Calculated properties

Calculations on the Mo-Pd compound MoPd8 (space group I4/mmm, #139) ((001) in-plane biaxial strain of -0.75%) with DFT-HSE06 (remark: doubtful: the average over energy may be far from the value at the Fermi level itself, and can even change the other way) yield a D(E) averaged from about 0.2 eV below to about 0.2 eV above E_F of 0.451 states/eV per atom.
Calculations on Co2AgCu2In (space group P-6m2) with DFT-PBEsol yield a D(E) averaged from about 0.2 eV below to about 0.2 eV above E_F of 1.212 states/eV per atom, a spin polarization near E_F of -65.90 % and a largest on-site spin moment of 1.379 μB.
With SG4, we obtain for Y3B (yttrium boride) (space group R-3m, #166) (at the lattice parameters of Y3C) a D(E) averaged from about 0.2 eV below to about 0.2 eV above E_F of 1.610 states/eV per atom and an avg. Fermi velocity v_F of 2.067 10⁵ m/s.
Calculations on Mo2Ga2C (molybdenum gallium carbide) (space group P6_3/mmc, #194) (+0.8% [0001] uniaxial strain) with DFT (LDA) yield a D(E) averaged from about 0.2 eV below to about 0.2 eV above E_F of 0.413 states/eV per atom.
Calculations on Br (space group I4/mmm, #139) with LDA (VWN) yield a D(E) averaged from about 0.2 eV below to about 0.2 eV above E_F of 0.434 states/eV per atom and an avg. Fermi velocity v_F of 12.59 10⁵ m/s.
With rev-vdW-DF2, we obtain for HfTaS2Se2 (space group C2/m) (-0.75% biaxial strain in the (100) plane) a D(E) averaged from about 0.2 eV below to about 0.2 eV above E_F of 0.349 states/eV per atom, a ΔE vs. the undeformed cell of 1.380 meV per atom and a mean biaxial stress (tension positive) of -1.288 GPa.
With DFT-HSE06, we obtain for VPdCoNi (space group Pmmm) a D(E) averaged from about 0.2 eV below to about 0.2 eV above E_F of 0.331 states/eV per atom and an avg. Fermi velocity v_F of 3.616 10⁵ m/s.
Calculations on the Fe-Pt-Ni compound Fe2Pt2Ni3 (space group Cmmm, #65) (+0.5% [100] uniaxial strain) with DFT-r2SCAN yield a D(E) averaged from about 0.2 eV below to about 0.2 eV above E_F of 0.725 states/eV per atom, a spin polarization near E_F of -61.57 % and a largest on-site spin moment of 2.918 μB.
Calculations on the Ca-Rh-Pt compound Ca2Rh3Pt (space group R-3m, #166) with optB88-vdW yield a D(E) averaged from about 0.2 eV below to about 0.2 eV above E_F of 0.817 states/eV per atom.
Calculations on the W-Co compound WCo3 (space group P4/mmm, #123) with vdW-DF2 yield a D(E) averaged from about 0.2 eV below to about 0.2 eV above E_F of 1.114 states/eV per atom, a spin polarization near E_F of -43.30 % and a largest on-site spin moment of 1.747 μB.
Calculations on the Ag-In-Sn compound Ag6InSn (space group P-6m2, #187) with DFT-r2SCAN yield a D(E) averaged from about 0.2 eV below to about 0.2 eV above E_F of 0.287 states/eV per atom.
With DFT-r2SCAN, we obtain for Cu3In2Sn (space group Amm2) a D(E) averaged from about 0.2 eV below to about 0.2 eV above E_F of 0.346 states/eV per atom.
Calculations on UCu2Si2 (uranium copper silicide) (space group I4/mmm, #139) with DFT-PBEsol yield a D(E) averaged from about 0.2 eV below to about 0.2 eV above E_F of 1.376 states/eV per atom, a spin polarization near E_F of 72.35 %, a modulus of rigidity (Hill average) of 78.29 GPa, an aggregate Young's modulus Y (VRH) of 199.1 GPa, an elastic constant C11 of 237.7 GPa and an elastic constant C12 of 78.32 GPa.
Calculations on T′-phase La2CuO4 ((100) plane strained biaxially by +1.6%, remaining dimensions unchanged) with MS0 yield a D(E) averaged from about 0.2 eV below to about 0.2 eV above E_F of 0.105 states/eV per atom.
With DFT-r2SCAN, we obtain for gupeiite (Fe3Si) (+2.4% [001] uniaxial strain) a D(E) averaged from about 0.2 eV below to about 0.2 eV above E_F of 0.671 states/eV per atom, an avg. Fermi velocity v_F of 4.343 10⁵ m/s, a spin polarization near E_F of -47.51 % and a largest on-site spin moment of 2.719 μB. When unstrained Fe3Si (Fm-3m) is measured, the ordered moment is 1.2 μB (for Fe).
With DFT-HSE06, we obtain for SnMoS4 (tin molybdenum sulfide) (space group Cm, #8) a D(E) averaged from about 0.2 eV below to about 0.2 eV above E_F of 0.191 states/eV per atom.